DFT results

When Sc2WN4 (Fddd) is calculated with r2SCAN+SOC, the volume per atom is 13 A^3/atom.
We ran PBEsol on Co7Au (No. 225) and found that its volume per atom is 11 A^3/atom.
When PrSF (P4/nmm) is measured, the volume is 18.06 Å³/atom (diffraction). When PrSF (No. 129) is calculated with PBEsol, the volume per atom is 17 A^3/atom.
When InMgF3 (Pm-3m) is calculated with r2SCAN, the volume per atom is 13 A^3/atom.
We ran vdW-DF2 on Hf2CSn (No. 166) and found that its volume per atom is 19 A^3/atom.
When TiWS2Te2 (No. 187) (-2% [11-20] uniaxial strain) is calculated with rVV10, the volume per atom is 23 A^3/atom.
We ran r2SCAN on HfZrN2O (No. 107) and found that its volume per atom is 17 A^3/atom.
When RbCsMgBrCl3 (No. 107) ((001) in-plane biaxial strain of +3%) is calculated with LAK, the volume per atom is 32 A^3/atom.
Experimentally, CuAlBr4 (P-42c) has a volume of 29.04 Å³/atom (293 K, diffraction). We ran PBEsol on CuAlBr4 (No. 82) (remark: doubtful: it relaxed to a cell whose proportions differ from the given one's by over 8%) and found that its volume per atom is 29 A^3/atom.
We ran PBEsol+D3 on Ga2SiSe (No. 122) ((100) in-plane biaxial strain of -0.5%) and found that its volume per atom is 23 A^3/atom.
When Sr2MnHgO2Se2 (Cm) is calculated with r2SCAN+rVV10, the volume per atom is 22 A^3/atom.
When Hf2Pd3Ag (P4mm) (+0.5% uniaxial strain along [001]) is calculated with HSEsol+SOC, the volume per atom is 17 A^3/atom.